Simulation summary

BaSrMgMoO6 in F-43m, #216 by DFT-PBEsol => ΔH_f -2.7 eV atom⁻¹
La3AuGa2 in P4/mmm, #123 by r2SCAN+D3(BJ)-ATM => ΔH_f -0.7 eV atom⁻¹
Ta3SnPb2Se6 in P-62m by hybrid DFT (HSE06) => ΔH_f -0.7 eV atom⁻¹
Pb2Mn2S3Te in Pm, #6 by DFT (LDA) => ΔH_f -0.3 eV atom⁻¹
MnP-type platinum monogermanide by rMS-RPBEl => ΔH_f -0.5 eV atom⁻¹; vs lab value: formation enthalpy = -90.79 kJ/mol, or -0.4705 eV/atom (direct synthesis calorimetry)
CuPbGeAs3 in P1, #1 by hybrid DFT (HSE06) => ΔH_f 0.0 eV atom⁻¹
Zr2WAu in Fm-3m by PET-OMat-S (machine-learned potential) => ΔH_f -0.2 eV atom⁻¹
VRh3Ga2 in P4/mmm by mBEEF => ΔH_f -0.7 eV atom⁻¹
Hf2PdIn in P4/mmm by hybrid DFT (HSE06) => ΔH_f -0.4 eV atom⁻¹
titanium disulfide in P21/c, #14 by DFT (r2SCAN) => ΔH_f -1.4 eV atom⁻¹; vs lab value: TiS2 (P-3m1): formation enthalpy = -426.9 kJ/mol (powder, combustion calorimetry)
antimony selenobromide in P21/m, #11 by r2SCAN+D3(BJ) => ΔH_f -0.6 eV atom⁻¹
LiZn2GaAl in I-4m2, #119 by DFT (r2SCAN) => ΔH_f 0.0 eV atom⁻¹
AgNO3 in R-3c by DFT (r2SCAN) => ΔH_f -0.3 eV atom⁻¹; vs lab value: AgNO3 (Pbca): formation enthalpy = -123.1 kJ/mol, or -0.2552 eV/atom (298 K)
Rb2LiAlF6 in Fm-3m, #225 by hybrid DFT (HSE06) => ΔH_f -3.3 eV atom⁻¹
HfSH2 in R-3m, #166 by RPA@r2SCAN => ΔH_f -0.9 eV atom⁻¹
SrNiAuZn2 in Cmcm, #63 by DFT-PBEsol => ΔH_f -0.3 eV atom⁻¹
PbMg3SeTe3 in Pmm2, #25 by optB88-vdW => ΔH_f -0.8 eV atom⁻¹
KNa2InCl6 in R-3, #148 by DFT-PBEsol => ΔH_f -1.6 eV atom⁻¹
Fe3Si4 in I4/mmm, #139 by PET-OMat-S (machine-learned potential) => ΔH_f -0.3 eV atom⁻¹
B2S2O9 in C2, #5 by r2SCAN+D3(BJ) => ΔH_f -1.8 eV atom⁻¹
Rb4RhO4 in C2/m, #12 by hybrid DFT (HSE06) => ΔH_f -1.1 eV atom⁻¹
Ti2PtAu in Cmmm, #65 by revTPSS (remark: doubtful: it includes the strain energy of another functional's geometry) => ΔH_f -0.6 eV atom⁻¹
V2WB6 in R-3m, #166 by rMS-RPBEl => ΔH_f -0.5 eV atom⁻¹
Na2ScMnSe4 in P2/m, #10 by DFT (r2SCAN) => ΔH_f -1.4 eV atom⁻¹
WNi2 in Immm, #71 by SevenNet-l3i5 (machine-learned potential) => ΔH_f -0.1 eV atom⁻¹
AuBiTe2 in R-3m, #166 by PET-MAD-S 1.6 (machine-learned potential) => ΔH_f -0.1 eV atom⁻¹
ZnFeSb in P4/nmm, #129 by hybrid DFT (HSE06) (remark: doubtful: a missing or small moment may come from starting with too little spin, or none) => ΔH_f 0.4 eV atom⁻¹
Ca2Pt3Sn in R-3m, #166 by DFT-PBEsol => ΔH_f -0.9 eV atom⁻¹
HfSnSe3Te in P3m1 by DFT (LDA) => ΔH_f -0.7 eV atom⁻¹
Ti2TaNi in P4/mmm, #123 by OFR2 => ΔH_f -0.2 eV atom⁻¹
CaTaO3 in Imma, #74 by r2SCAN+rVV10 => ΔH_f -3.1 eV atom⁻¹
In2S2Te in I41md, #109 by r2SCAN+D3(BJ) => ΔH_f -0.7 eV atom⁻¹